Calculated properties

When Pt2Ni3Pb4 intermetallic (P3m1, #156) is calculated with DFT (r2SCAN), the volume is 19.0 Å³ per atom.
When Hf3Zr3CoBi2 intermetallic (P-62m, #189) (+0.5% biaxial strain in the (0001) plane) is calculated with DFT (r2SCAN), the lattice constant a is 7.882 Å, the lattice constant c is 3.630 Å, the density is 10.93 g/cm³, the mean distance to the nearest neighbour is 2.828 Å, the shortest distance from Bi to its first shell of neighbours is 3.031 Å and the longest distance from Bi to its first shell of neighbours is 3.108 Å.
We ran r2SCAN+D3(BJ) on Zr3Te2 (I4/mmm) (-3% biaxial strain in the (001) plane) and found that its lattice constant a is 3.635 Å, its lattice constant c is 18.46 Å, its density is 7.201 g/cm³, its mean distance to the nearest neighbour is 2.927 Å, its shortest distance from Te to its first shell of neighbours is 2.882 Å and its longest distance from Te to its first shell of neighbours is 3.106 Å.
When CrCo4Rh2Pd intermetallic (P-4m2, #115) (on the lattice of CrIr4Rh2Pd) is calculated with DFT (PBEsol) (remark: doubtful), the mean distance to the nearest neighbour is 2.641 Å and the mean distance from the Co site to its 12 nearest neighbours is 2.681 Å.
We ran PBEsol+DMFT on Ba2IrNiZn6 intermetallic (R-3m, #166) and found that its largest lasting moment of a d shell in the paramagnet is 0.032 μB, its largest instantaneous moment of a d shell is 0.863 μB and its mass enhancement of the quasiparticles is 1.024.
When the magnesium silver zinc selenide MgAgZn2Se4 (C2, #5) is calculated with DFT (PBEsol), the volume is 24.0 Å³ per atom.
We ran MACE-MPA-0 (machine-learned potential) on Nb3Cr2Mo3 intermetallic (Immm, #71) and found that its lowest optical phonon at the zone centre (negative if imaginary) is 101.0 cm⁻¹.
When CS2 (P42/mnm, #136) is calculated with rVV10 (remark: doubtful), the hole mass (harmonic mean over directions) is 1.075 m_e.
We ran DFT (PBEsol) on BaC4O4 (I41/amd, #141) and found that its theoretical band gap is 3.81 eV.
We ran hybrid DFT (HSE06) on BaRu2SiP (I4mm, #107) and found that its theoretical band gap is 0.00 eV.
We ran rev-vdW-DF2 on ZrTaS2Te2 (P3m1, #156) (-3.6% uniaxial strain along [1-100]) and found that its theoretical band gap is 0.00 eV.
We ran r2SCAN-L on ordered Zr0.5Ti0.5PdSi (R3m, #160) (+2.4% biaxial strain in the (11-20) plane) and found that its onset of strong absorption (10 per μm) is 1.424 eV, its reflectance at 589 nm is 58.81 %, its refractive index at 589 nm is 4.944, its extinction coefficient at 589 nm is 3.560, its refractive index at 193 nm is 1.165 and its extinction coefficient at 193 nm is 2.433.
When the silver gallium oxide AgGaO2 (P3m1, #156) is calculated with DFT (PBEsol), the lowest optical phonon at the zone centre (negative if imaginary) is -42.97 cm⁻¹.
We ran rSCAN on ordered Mg0.75Zn0.25O (Pmmm, #47) (+1% biaxial strain in the (100) plane) and found that its energy relative to the unstrained cell is 2.113 meV/atom and its mean in-plane stress, positive in tension is 3.811 GPa.
We ran mBEEF on LuSc5Se4Te4 (P-1, #2) (remark: doubtful: it includes the strain energy of another functional's geometry) and found that its formation energy is -1.59 eV per atom.
We ran PET-OMat-S (machine-learned potential) on Mg2PdAl (P63/mmc) and found that its bulk modulus is 76 GPa.
When Hf3V4N7 (C2/m) is calculated with hybrid DFT (HSE06), the volume is 10.1 Å³ per atom.
We ran AM05 on the sodium gallium iodide Na3GaI4 (I4/mmm, #139) (-1.5% uniaxial strain along [110]) and found that its volume is 34.5 Å³ per atom.
When Pt2Re2Se5Te3 (P3m1) is calculated with rev-vdW-DF2, the density is 9.447 g/cm³, the mean distance to the nearest neighbour is 2.609 Å, the lattice constant a is 3.554 Å, the lattice constant c is 24.75 Å and the mean distance from the Pt site to its 6 nearest neighbours is 2.609 Å.
When HfNbS3Te (P3m1, #156) is calculated with MS-PBEl (remark: doubtful), the density of states within about 0.2 eV of the Fermi level is 0.527 states/eV per atom.
When the manganese silver tin telluride Mn2AgSnTe4 (I-42m, #121) (on the lattice of Mn2AgSnSe4) is calculated with v2-sregTM, the density of states within about 0.2 eV of the Fermi level is 0.401 states/eV per atom and the largest spin moment on one atom is 3.715 μB.
We ran hybrid DFT (HSE06) on Hf3Si2N (P-3m1, #164) (remark: doubtful: it relaxed to a cell whose proportions differ from the given one's by over 8%) and found that its volume is 16.3 Å³ per atom.
We ran DFT (PBEsol) on Ta3TiMn8Al4 intermetallic (Pm-3m, #221) and found that its lattice constant a is 5.926 Å, its density is 9.083 g/cm³ and its mean distance to the nearest neighbour is 2.560 Å.
When the magnesium manganese oxide MgMnO3 (Cmcm, #63) is calculated with DFT (PBEsol) (remark: not the ground state), the largest spin moment on one atom is 2.509 μB. As measured, MgMnO3 (R-3) has an ordered moment of 2.527 μB (for Mn, 3 K, powder neutron diffraction).